Calculated properties

SOGGA predicts that VWMnGe [F-43m] (remark: not the ground state; doubtful) has a bulk modulus B0 of 251 GPa.
PET-OMat-S (machine-learned potential) predicts that SrGaAlS4 [P4/nbm, tetragonal] has a bulk modulus B0 of 34 GPa.
DFT (r2SCAN) gives RbPuCO5 [P63/mmc] (remark: doubtful) a bulk modulus B0 of 35 GPa.
DFT (PBEsol) predicts that BaNiCu2 [R-3m, rhombohedral] has a bulk modulus B0 of 65 GPa.
DFT (r2SCAN) predicts that Sc2Rh4CdAl [P4/mmm] (on the lattice of Sc2Rh4TlAl) has a bulk modulus B0 of 154 GPa.
PET-OMAD-S (machine-learned potential) gives Hf4CN3 [C2/c] a bulk modulus B0 of 256 GPa.
DFT (r2SCAN) predicts that BeO [Fm-3m, cubic] has a bulk modulus B0 of 262 GPa. In the lab, BeO (P63mc) shows a bulk modulus of 220 GPa (room temperature or extrapolated to static limit).
MACE-MPA-0 (machine-learned potential) gives SrB2PbO6 [R-3] a bulk modulus B0 of 92 GPa.
BEEF-vdW predicts that ordered Hf0.5Ti0.5O2 [Cmmm, orthorhombic] (constrained to the HfGeO4 lattice) has a bulk modulus B0 of 247 GPa. In the lab, Hf0.5Ti0.5O2 (columbite-type (alpha-PbO2), disordered cations, Pbcn) shows a bulk modulus of 147 GPa (ceramic, 300 K, high-pressure x-ray diffraction).
MACE-MPA-0 (machine-learned potential) gives LaGdGeN2O2 [P3m1, trigonal] a bulk modulus B0 of 108 GPa.
MACE-MPA-0+D3(BJ) (machine-learned potential) predicts that Ca3ScNP2 [Immm, orthorhombic] has a bulk modulus B0 of 77 GPa.
SevenNet-0+D3(BJ) (machine-learned potential) predicts that Ba2CaSe3 [P-3m1, trigonal] (constrained to the Ba2CaS3 lattice) has a bulk modulus B0 of 71 GPa.
PET-OMat-S+D3(BJ) (machine-learned potential) gives ScAuV2O7 [C2, monoclinic] a bulk modulus B0 of 62 GPa.
SevenNet-0 (machine-learned potential) gives Ag6TeO6 [R-3, rhombohedral] (remark: doubtful: it relaxed to a cell whose proportions differ from the given one's by over 8%) a bulk modulus B0 of 44 GPa.
SevenNet-0 (machine-learned potential) predicts that TaNi7 [Fm-3m, cubic] has a bulk modulus B0 of 211 GPa.
PET-OMat-S (machine-learned potential) predicts that Ta5Cr3 [P4/mmm, tetragonal] has a bulk modulus B0 of 206 GPa.
PET-OMAD-S (machine-learned potential) predicts that Zn6SSe2Te3 [Pmm2, orthorhombic] has a bulk modulus B0 of 56 GPa.
SevenNet-0 (machine-learned potential) gives PdNi2AsTe [P21/m] a bulk modulus B0 of 77 GPa.
DFT (PBEsol) predicts that Zr2PtIr3Si4 [P-4m2, tetragonal] (constrained to the Zr2PtNi3Si4 lattice) has a bulk modulus B0 of 352 GPa.
DFT (PBEsol) predicts that Zr2MnFeIr2Al2 [P-4m2, tetragonal] has a bulk modulus B0 of 201 GPa.
EAM (force field) predicts that Co8Ag [I4/mmm, tetragonal] has a bulk modulus B0 of 162 GPa.
MACE-MPA-0 (machine-learned potential) predicts that MnCoP2 [P4/mmm, tetragonal] (at 6 gigapascals) has a bulk modulus B0 of 421 GPa.
DFT (PBEsol) gives Sc3HfAg4 [P4/mmm, tetragonal] a bulk modulus B0 of 99 GPa.
PET-OMat-S (machine-learned potential) gives HfSe2 [Pca2_1, orthorhombic] a bulk modulus B0 of 77 GPa.